ScYSe3 [P21/m] (on the lattice of ScBiSe3) was studied in DFT-PBEsol, where its Hill-averaged shear modulus G_H equals 17.45 GPa, its Young's modulus E in the Hill approximation equals 43.83 GPa, its ν_H equals 0.256, its longitudinal sound velocity v_l (polycrystalline) equals 3.423 km/s and its S-wave velocity of the polycrystalline material equals 1.960 km/s. HfAlNbN3 [P3m1] was studied in WC, where its near-Fermi-level density of states (DOS, window half-width ≈ 0.2 eV) equals 0.180 states/eV per atom. Pb2SnSiP4 [I-4] was studied in DFT-PBEsol (remark: doubtful: the gap is so narrow that the bands may be inverted), where its hole effective mass m_h* harmonically averaged over directions equals 0.531 mₑ. Within SevenNet-0 (machine-learned potential), Sn3Zn3Se4Te2 [P3m1] is found to have an enthalpy of formation of -0.43 eV atom⁻¹. Within r2SCAN+D3(BJ), CB4Cl6O [R3m] (at 1 GPa) (remark: doubtful) is found to have a hole effective mass m_h* harmonically averaged over directions of 5.735 mₑ. NiCu3Ru5 [Imm2] (under biaxial strain of +0.5% in the (001) plane) was studied in DFT-r2SCAN, where its maximum first-shell Ru–neighbour separation r_max equals 2.694 Å and its (001) out-of-plane strain equals -0.424 %. Within PET-OMat-S (machine-learned potential), VSiC2 [R3m] is found to have an enthalpy of formation of 0.07 eV atom⁻¹. Mn2FeSn [P4/mmm] was studied in DFT (LDA), where its magnetic moment equals 1.48 μB per atom. Experimentally, Mn2FeSn (alloy, P63/mmc) has a saturation moment per atom of 1.045 μB (5 K, neutron powder diffraction). Within DFT-PBEsol, TiN [P-6m2] is found to have a volume per atom of 9.6 A^3/atom. In experiments on TiN (Fm-3m), the volume is 9.49 Å³/atom (diffraction). NiPd4In [Cmmm] was studied in vdW-DF-cx (remark: doubtful: it includes the strain energy of another functional's geometry), where its enthalpy of formation equals -0.20 eV atom⁻¹. Within DFT-PBEsol, KCd2BO3F2 [R32] is found to have an enthalpy of formation of -1.93 eV atom⁻¹. MoCoPt2 [P4/mmm] was studied in DFT (LDA), where its near-Fermi-level density of states (DOS, window half-width ≈ 0.2 eV) equals 1.508 states/eV per atom, its average Fermi velocity equals 2.451 10⁵ m/s, its spin polarization near E_F equals 5.06 % and its max. atomic spin moment m_s equals 0.358 μB. Cr2ZrS4 [C2/m] (spin-unpolarized) was studied in DFT-r2SCAN, where its lattice parameter along the a axis equals 13.26 Å, its unit cell dimension b equals 3.237 Å, its c lattice constant equals 5.819 Å, its crystal density equals 4.673 g/cm³ and its mean distance to the closest neighbouring atom equals 2.359 Å. Rh5RuAl6 [Cmmm] was studied in DFT-HSE06, where its near-Fermi-level density of states (DOS, window half-width ≈ 0.4 eV) equals 0.110 states/eV per atom. Ca2CoPtN [P4/mmm] was studied in revTPSS, where its near-Fermi-level density of states (DOS, window half-width ≈ 0.2 eV) equals 0.434 states/eV per atom. LiCd2GaTe4 [I-42m] was studied in DFT-HSE06 (remark: doubtful: it includes the strain energy of another functional's geometry), where its enthalpy of formation equals -0.66 eV atom⁻¹. Within DFT-r2SCAN, CaCu2SiSe3Te [Cm] (Cm order with 44% unlike pairs) is found to have a hole effective mass m_h* harmonically averaged over directions of 0.544 mₑ. Within DFT-PBEsol, Ni2Ge [P63/mmc] is found to have a theoretical energy band gap of 0.00 eV. Within HSE06+D3(BJ), TaW3Se8 [Pmm2] (remark: doubtful: it includes the strain energy of another functional's geometry) is found to have an enthalpy of formation of -0.68 eV atom⁻¹. Within r2SCAN+rVV10, V7Cu [I4/mmm] is found to have a near-Fermi-level density of states (DOS, window half-width ≈ 0.2 eV) of 1.146 states/eV per atom. Within PET-OMat-S (machine-learned potential), TaAlGe [Cmcm] is found to have a volume per atom of 16.5 A^3/atom. MgZn2O3 [I-4m2] (+2% biaxial strain in the (110) plane) was studied in PET-OMat-S (machine-learned potential), where its strain energy E_s equals 3.414 meV atom⁻¹ and its average in-plane stress (tensile positive) equals 2.158 GPa. SrLaRu2Ge2 [P4mm] (+6.75% [100]/[001] shear strain) was studied in DFT-HSE06, where its near-Fermi-level density of states (DOS, window half-width ≈ 0.2 eV) equals 0.575 states/eV per atom, its strain energy E_s equals 8.726 meV atom⁻¹ and its τ equals 1.772 GPa. Be3CdZn3S7 [R3m] was studied in PET-OMAD-S (machine-learned potential), where its B_0 equals 79 GPa. Within DFT (LDA), K2Se5 [C2/m] is found to have a hole effective mass m_h* harmonically averaged over directions of 0.474 mₑ. Within DFT-PBEsol, MgZnPt6 [Fm-3m] is found to have a near-Fermi-level density of states (DOS, window half-width ≈ 0.2 eV) of 0.873 states/eV per atom. Ta2IrAl3 [P63/mmc] was studied in MACE-MPA-0 (machine-learned potential), where its Hill-averaged shear modulus G_H equals 89.50 GPa, its Young's modulus E in the Hill approximation equals 232.4 GPa, its single-crystal elastic constant C11 equals 302.9 GPa, its single-crystal elastic constant C12 equals 133.8 GPa, its single-crystal elastic constant C13 equals 134.4 GPa and its single-crystal elastic constant C33 equals 320.6 GPa. Pd2CrTe4 [C2/m] (↑↑↓↓ spin order) was studied in DFT-r2SCAN, where its max. atomic spin moment m_s equals 3.324 μB. Ti3PtS8 [R-3m] (under biaxial strain of +1.5% in the (0001) plane) was studied in rev-vdW-DF2, where its strain energy E_s equals 3.107 meV atom⁻¹ and its average in-plane stress (tensile positive) equals 1.922 GPa. Within MACE-MPA-0 (machine-learned potential), SnCd2S2Se [I4mm] (remark: without LO-TO splitting) is found to have a maximum zone-center phonon frequency (no LO-TO splitting) of 203 cm⁻¹. Y9Al3SO2 [P-3m1] (+1.5% uniaxial strain along [0001]) was studied in DFT-r2SCAN, where its average transverse strain equals -0.416 %. UPSe [P4/nmm] was studied in DFT-HSE06 (remark: doubtful), where its enthalpy of formation equals -1.45 eV atom⁻¹.